First-principles data

| Crystal | Space group | System | Method | Remark | Total magnetic moment per atom [μB/atom] | experiment |
|---|---|---|---|---|---|---|
| NiAu | P4/nmm | - | PBEsol | - | 0.25 | - |
| Ba2MnTeO6 | Fm-3m | +1.5% biaxial strain in the (001) plane | HSE06 | not the ground state | 0.50 | - |
| monoclinic Cr2TiNbHf2N6 | C2, No. 5 | - | LDA | - | 0.32 | - |
| trigonal RuPt3Ni2 | P3m1, No. 156 | with the lattice vectors of RuCo3Ni2 | vdW-DF-cx | - | 0.22 | - |
| monoclinic Co2CuAl2 | Cm, No. 8 | - | PBEsol | - | 0.31 | - |
| A15 V3Al | - | - | HSE12 | doubtful | 0.51 | - |
| rhombohedral Fe2Mn2Al | R-3m, No. 166 | - | r2SCAN | - | 2.36 | - |
| tetragonal FePtNi2 | P4/mmm, No. 123 | - | PBEsol | - | 1.19 | - |
| MgTi2Pt2 | Immm | - | AM05 | - | 0.14 | - |
| TiCo4Pt | F-43m | - | r2SCAN | doubtful | 1.07 | - |
| tetragonal CoCu8 | I4/mmm, No. 139 | - | HSE06 | - | 0.22 | - |
| Ti5CN4 | P-6m2 | - | HSE06 | - | 0.25 | - |
| tetragonal Zn3CoN | P4/mmm, No. 123 | uniaxially strained by +1% along [001] | LAK | - | 0.20 | - |
| rhombohedral PbIrF6 | R-3, No. 148 | - | LDA | - | 0.13 | - |
| tetragonal ScTiS | P4/nmm, No. 129 | - | PBEsol+SOC | - | 0.16 | - |
| monoclinic HfV2PtS8 | C2/m, No. 12 | - | PBEsol+SOC | - | 0.16 | - |
| cubic Co5Al3 | Im-3m, No. 229 | - | WC | - | 0.52 | - |
| cubic Nb3CrC4 | Pm-3m, No. 221 | - | HSE06 | - | 0.29 | - |
| Sr3Fe2O5 | Immm | at 2 GPa | r2SCAN+rVV10 | - | 0.71 | - |
| L12 CoPd3 | - | - | r2SCAN | - | 0.80 | CoPd3 (phase not stated): saturation moment per atom = 0.85 μB (extrapolated to 0 K and infinite field, magnetic induction) |
| tetragonal Sr2MnSnO6 | I4/m, No. 87 | +2.4% (001) biaxial strain | r2SCAN | - | 0.30 | - |
| AgNi | Pm-3m | - | PBEsol | - | 0.09 | - |
| Heusler Co2MnGa | Fm-3m | +1% biaxial strain in the (111) plane | r2SCAN | - | 1.11 | unstrained Co2MnGa (L21 full Heusler (Cu2MnAl type), Fm-3m): saturation moment per atom = 1.012 μB (magnetometry) |
| rhombohedral ZnCrF6 | R-3, No. 148 | uniaxially strained by +2.4% along [0001] | LDA+U | doubtful: the cell isn't fully relaxed | 0.25 | - |